With DFT (PBE), we obtain for the (111) surface of bcc Fe [Im-3m] (9.8 Å film) a N(E) within ~0.2 eV of E_F of 1.163 states/eV per atom, a spin polarization P close to the Fermi level of 8.76 % and a largest single-site spin moment (m_max) of 2.803 Bohr magnetons.
Calculations on the CoNi2Pd(010) surface [C2/m] (7.8-Å-thick slab) with DFT (PBE) yield a surface energy σ of 1.95 J m-2.
Calculations on ScSiZn [P-6m2] with DFT (PBE) yield a N(E) within ~0.4 eV of E_F of 0.445 states/eV per atom.
Calculations on vanadium replacing titanium in half-Heusler PtSnTi [F-43m] (substitution level 1/8) with DFT (PBEsol) yield a cell length a of 6.149 Å, a mean dopant-site bond length (CN = 4) of 2.656 Å and a lattice volume change on a per-atom basis of -0.270 %.
Calculations on lautite (CuAsS) [Pnma] with PET-OMAD-S (machine-learned potential) yield a ΔE_f of -0.19 eV atom⁻¹. When CuAsS (Pnma) is measured, the formation enthalpy is -64.11 kJ/mol (298 K, EMF with Cu+ solid electrolyte).
Calculations on Ni2SbAs [P-6m2] with DFT (PBEsol) yield a calculated band-gap energy of 0.00 eV.
With DFT-LDA, we obtain for the HfW(110) surface [Pm-3m] (7.0-Å-thick slab) a N(E) within ~0.2 eV of E_F of 1.330 states/eV per atom.
With DFT (PBEsol), we obtain for F12HfK4Zr [C2] a ΔE_f of -3.43 eV atom⁻¹.
With DFT-LDA, we obtain for a (110)-oriented slab of LaAlGe (lanthanum aluminum germanide) (approximately 8 Å thick, with Sn on the outermost Al sites) a N(E) within ~0.2 eV of E_F of 0.454 states/eV per atom.
With B3LYP, we obtain for nitrogen replacing selenium (N_Se) (site 1 of 3) in nevskite (bismuth monoselenide) [P-3m1] (substitution level 1/18) (remark: doubtful) a cell spin magnetic moment of 0.000 Bohr magnetons and a largest single-site spin moment (m_max) of 0.000 Bohr magnetons.
Calculations on Ta5NbN3 [Cm] with DFT (PBE) yield a ΔE_f of -0.92 eV atom⁻¹.
With r2SCAN meta-GGA, we obtain for a neutral Zn vacancy (next to 4 S) in Mg3Zn3S5Se [P3m1] (36-atom cell) a mean outward displacement of first-shell atoms from the defect site of 0.079 Å and a displacement d_max of the most displaced host atom of 0.147 Å.
Calculations on a neutral oxygen interstitial defect (O_i) in AsGa2N [R3m] (28 atoms per supercell, pure elements as reference) with r2SCAN meta-GGA (remark: doubtful: it includes the strain energy of another functional's geometry) yield a formation energy of -3.13 eV.
With HSE06 hybrid DFT, we obtain for rock-salt holmium monosulfide a calculated band-gap energy of 0.00 eV.
With PBE+D3(BJ), we obtain for phosphorus replacing sulfur (P_S) (site 1 of 2) in 4H-tin disulfide [P63mc] (substitution level 1/16) an energy of substitution of 2.26 eV.
With DFT (PBE), we obtain for the rock-salt hafnium carbide(001) surface [Fm-3m] (11.6-Å-thick slab) an electron work function of 4.17 eV. Measurements on HfC (Fm-3m) find a work function of 3.4 eV.
With DFT (PBE), we obtain for phosphorus replacing oxygen (P_O) (site 4 of 4) in KLaO6Ti2 [Pmm2] (substitution level 1/24) (remark: doubtful: it includes the strain energy of another functional's geometry) an energy of substitution of 7.55 eV.
With RPBE, we obtain for the MgPb(001) surface [C2/m] (10.7-Å-thick slab) an electron work function of 3.70 eV.
Calculations on a (001) slab of MoGe2 (molybdenum digermanide) [Pnma] (12.8-Å-thick slab) with PET-MAD-S 1.6 (machine-learned potential) yield a surface energy σ of 2.54 J m-2.
Calculations on Mo5Nb [Cmmm] with DFT (PBEsol) yield a N(E) within ~0.2 eV of E_F of 0.550 states/eV per atom.
Calculations on the (110) surface of zinc-blende BeS [F-43m] (15.5 Å film) with r2SCAN meta-GGA yield a conduction band minimum below the vacuum level of 3.45 eV.
Calculations on Si substituting for Ge in Mn3Ge [Pm-3m] (25% Si) with DFT (PBE) yield a N(E) within ~0.4 eV of E_F of 1.047 states/eV per atom, a spin polarization P close to the Fermi level of 50.50 %, a cell spin magnetic moment of 19.85 Bohr magnetons and a largest single-site spin moment (m_max) of 1.638 Bohr magnetons.
Calculations on the BiGa2P(11-20) surface [R3m] (6.3-Å-thick slab) with AM05 (remark: doubtful: it includes the strain energy of another functional's geometry) yield a surface energy σ of 0.42 J m-2.
With DFT-LDA, we obtain for Al2As2Ga3P3 [Cm] a calculated band-gap energy of 1.31 eV.